Calculated properties

When Ti$_{3}$Au$_{4}$ (space group No. 139) is calculated with r2SCAN (remark: doubtful), the atomic volume is 16.8 Å^3/atom.
When Li2SeI6 (space group R-3) is calculated with rVV10, the m$_{e}$* is 0.66 m₀.
When the neutral Mo$_{Co}$ defect (next to 6 Co, 1 Mo, 2 Ni and 3 Ti) in Ti$_{2}$MoCo$_{6}$Ni$_{3}$ (space group No. 160) (36-atom cell) is calculated with HSE06, the electronic density of states near the Fermi level (within about 0.4 eV) is 0.500 states/eV per atom.
When the (10$\bar{1}$0) surface of Ti$_{3}$Nb$_{3}$GeSi$_{2}$ (space group No. 189) (11.8 Å film) is calculated with SG4, the work function is 4.07 eV.
When the (100) surface of ordered In$_{0.8}$Ga$_{0.2}$N (space group No. 44) (5.2 Å film) is calculated with HSEsol, the calculated VBM–CBM gap is 1.35 eV. In the lab, In0.8Ga0.2N (alloy, P63mc) shows a band gap of 0.98 eV (film, 10 K, photoluminescence).
When the (10$\bar{1}$0) surface of La$_{3}$CoAl$_{3}$Sn$_{2}$ (space group No. 189) (12.8 Å film) is calculated with HSE06 (remark: doubtful: it includes the strain energy of another functional's geometry), the γ$_{surf}$ is 0.92 J/m^2.
When the neutral V$_{Rh}$ defect in ScRhGa$_{5}$ (space group No. 123) (28-atom cell, from the pure elements) is calculated with PET-MAD-S 1.6 (machine-learned potential), the ΔE$_{f}$ is 2.25 eV.
When Ta$_{6}$VFe (space group No. 139) is calculated with PBEsol, the atomic volume is 16.1 Å^3/atom.
We ran r²SCAN+D3(BJ) on 1T-NbS$_{2}$ and found that its electronic density of states near the Fermi level (within about 0.4 eV) is 0.519 states/eV per atom.
When TaV$_{3}$O$_{10}$ (space group No. 1) is calculated with r2SCAN, the avg. distance from V to its 6 NNs is 1.918 Å.
We ran SevenNet-l3i5 (machine-learned potential) on the neutral Fe$_{Mn}$ defect in MnFeCo$_{2}$Ni$_{4}$ (space group No. 99) (32-atom cell, from the pure elements) and found that its ΔE$_{f}$ is -0.02 eV.
We ran PBEsol on TiFe$_{3}$Al$_{2}$ (space group No. 123) and found that its bulk elastic modulus is 193 GPa.